Simulation summary

NdVO4 (I4_1/amd, no. 141) was studied in GW (G0W0@r2SCAN) (remark: 4f levels left out), where its computed minimum vertical gap between the valence and conduction bands equals 5.25 eV, its spectral weight of the quasiparticle peak at the VBM equals 0.75 and its spectral weight of the quasiparticle peak at the CBM equals 0.77. Measurements on NdVO4 (I41/amd) find an optical gap of 3.72 eV (zircon, single crystal, 298 K, direct, from Urbach-edge fit, optical absorption).
Within HSE06, InGaN2 (Pmc21) is found to have a computed minimum vertical gap between the valence and conduction bands of 1.59 eV and a computed band gap with SOC of 1.59 eV. When In0.5Ga0.5N (alloy, wurtzite, P63mc) is measured, the band gap is 1.75 eV (film, 295 K, optical absorption).
Within HSE06, Cs3Sm2HoTe6 (C2/m, no. 12) (remark: 4f levels left out) is found to have a computed minimum vertical gap between the valence and conduction bands of 2.48 eV, a computed band gap with SOC of 1.57 eV and a computed minimum direct band gap with spin-orbit coupling of 2.35 eV.
Within HSE06, Sn2(PO4)2(SO4) (Cc) is found to have a computed minimum vertical gap between the valence and conduction bands of 5.29 eV, a computed band gap with SOC of 5.29 eV and a computed minimum direct band gap with spin-orbit coupling of 5.29 eV.
ThNAt (P4/nmm) was studied in HSE06, where its computed minimum vertical gap between the valence and conduction bands equals 3.53 eV, its computed band gap with SOC equals 2.71 eV and its computed minimum direct band gap with spin-orbit coupling equals 2.71 eV.
Within HSE06, RbIF6 (R-3) is found to have a computed minimum vertical gap between the valence and conduction bands of 5.26 eV, a computed band gap with SOC of 4.79 eV and a computed minimum direct band gap with spin-orbit coupling of 4.83 eV.
Within HSE06, KCdFeCl5 (C2/c, no. 15) is found to have a computed minimum vertical gap between the valence and conduction bands of 3.63 eV.
Within HSE06, Na3Bi2ScTe6 (C2/m, no. 12) is found to have a computed minimum vertical gap between the valence and conduction bands of 2.27 eV, a computed band gap with SOC of 1.24 eV and a computed minimum direct band gap with spin-orbit coupling of 1.53 eV.
TaVSe3 (C2/m, no. 12) was studied in HSE06, where its computed minimum vertical gap between the valence and conduction bands equals 0.67 eV.
Ca4MgF10 (I4/m, no. 87) was studied in HSE06, where its computed minimum vertical gap between the valence and conduction bands equals 9.34 eV and its computed band gap with SOC equals 9.14 eV.
Within HSE06, half-Heusler LiAlGe is found to have a computed minimum vertical gap between the valence and conduction bands of 2.15 eV and a computed band gap with SOC of 0.35 eV.
Li2YbTa2O7 (I4/mmm) was studied in HSE06, where its computed minimum vertical gap between the valence and conduction bands equals 0.70 eV.
Ba2ZnAsN (P2_1/m, no. 11) was studied in HSE06, where its computed minimum vertical gap between the valence and conduction bands equals 1.38 eV and its computed band gap with SOC equals 1.31 eV.
GeSi2As3 (C2/m) was studied in HSE06, where its computed minimum vertical gap between the valence and conduction bands equals 1.54 eV and its computed band gap with SOC equals 1.24 eV.
AgIBr4 (C2/c, no. 15) was studied in HSE06, where its computed minimum vertical gap between the valence and conduction bands equals 2.47 eV, its computed band gap with SOC equals 2.37 eV and its computed minimum direct band gap with spin-orbit coupling equals 2.40 eV.
FrGaH4 (P42/nmc) was studied in HSE06, where its computed minimum vertical gap between the valence and conduction bands equals 5.75 eV, its computed band gap with SOC equals 5.70 eV and its computed minimum direct band gap with spin-orbit coupling equals 5.72 eV.
SrLaO2I (Cmcm) was studied in HSE06, where its computed minimum vertical gap between the valence and conduction bands equals 4.59 eV, its computed band gap with SOC equals 4.40 eV and its computed minimum direct band gap with spin-orbit coupling equals 4.43 eV.
Within r2SCAN, PbTc(PO4)2 (C2/m, no. 12) is found to have a computed minimum vertical gap between the valence and conduction bands of 1.95 eV and a computed band gap with SOC of 1.86 eV.
CsRbBeF4 (P21/m) was studied in HSE06, where its computed minimum vertical gap between the valence and conduction bands equals 8.74 eV and its computed band gap with SOC equals 8.71 eV.
BaZrO3 (I4/mcm) was studied in GW (G0W0@r2SCAN), where its computed minimum vertical gap between the valence and conduction bands equals 5.20 eV, its spectral weight of the quasiparticle peak at the VBM equals 0.76, its spectral weight of the quasiparticle peak at the CBM equals 0.82, its computed band gap with SOC equals 5.17 eV and its computed minimum direct band gap with spin-orbit coupling equals 5.17 eV. Measurements on BaZrO3 (cubic perovskite, Pm-3m) find a smallest direct gap of 4.89 eV (UV-visible transmittance). Measurements on BaZrO3 (perovskite, Pm-3m) find a band gap of 5.0 eV (powder, optical spectroscopy).
Within HSE06, RbBiGeO4 (P2_1/m, no. 11) is found to have a computed minimum vertical gap between the valence and conduction bands of 4.57 eV, a computed band gap with SOC of 4.17 eV and a computed minimum direct band gap with spin-orbit coupling of 4.17 eV.
Within HSE06, Na2PdC2 (P-3m1, no. 164) is found to have a computed minimum vertical gap between the valence and conduction bands of 1.73 eV and a computed band gap with SOC of 1.41 eV. When Na2PdC2 (P-3m1) is measured, the smallest direct gap is 2.09 eV (powder, diffuse reflectance).
Within HSE06, Ca4MnFe3O10 (P21/c) is found to have a computed minimum vertical gap between the valence and conduction bands of 2.83 eV.
Within r2SCAN, Na4MgH6 (Cc, no. 9) is found to have a computed minimum vertical gap between the valence and conduction bands of 3.77 eV.
C18H10N2S2 (Pmn2_1, no. 31) was studied in HSE06, where its computed minimum vertical gap between the valence and conduction bands equals 3.13 eV and its computed band gap with SOC equals 3.04 eV.
C8H6BCl2N (P-1, no. 2) was studied in HSE06, where its computed minimum vertical gap between the valence and conduction bands equals 3.79 eV and its computed band gap with SOC equals 3.79 eV.
Li2SrVCl6 (R3, no. 146) was studied in HSE06, where its computed minimum vertical gap between the valence and conduction bands equals 4.48 eV.
KSiF6 (R-3m, no. 166) was studied in HSE06, where its computed minimum vertical gap between the valence and conduction bands equals 0.42 eV.
TlFe(PO4)2 (C2/m, no. 12) was studied in r2SCAN+U, where its computed minimum vertical gap between the valence and conduction bands equals 2.38 eV and its computed band gap with SOC equals 2.24 eV.
Within HSE06, SrCaV2O6 (Pmc2_1, no. 26) is found to have a computed minimum vertical gap between the valence and conduction bands of 1.60 eV.
Within HSE06, Ba3SeF3 (R-3) is found to have a computed minimum vertical gap between the valence and conduction bands of 0.93 eV and a computed band gap with SOC of 0.93 eV.
RuOsSb4 (P2/m, no. 10) was studied in r2SCAN, where its computed minimum vertical gap between the valence and conduction bands equals 0.70 eV and its computed band gap with SOC equals 0.31 eV.